Computed values

At the r2SCAN level, cubic LuRuZn$_2$ (space group Fm$\bar{3}$m, cubic) shows a ΔH$_f$ of -0.2 eV atom⁻¹.
At the evGW0 from r2SCAN level, trigonal KAlW$_2$O$_8$ (space group P$\bar{3}$m1, trigonal) shows a smallest direct gap from eigenvalue self-consistent GW0 of 7.97 eV.
At the HSE06 level, orthorhombic BaTaO$_2$N (space group Pmc2$_1$, orthorhombic) shows a computed energy gap of 2.4 eV. In the lab, BaTaO2N (Pm-3m) shows a band gap of 1.88 eV (powder, UV-vis diffuse reflectance).
According to G0W0 from r2SCAN (with r2SCAN's spin-orbit coupling added), CdSnP$_2$ chalcopyrite has a computed G0W0+SOC direct band gap of 1.11 eV and a computed ΔE$_g$ (direct minus fundamental, SOC-corrected G0W0) of 0.00 eV.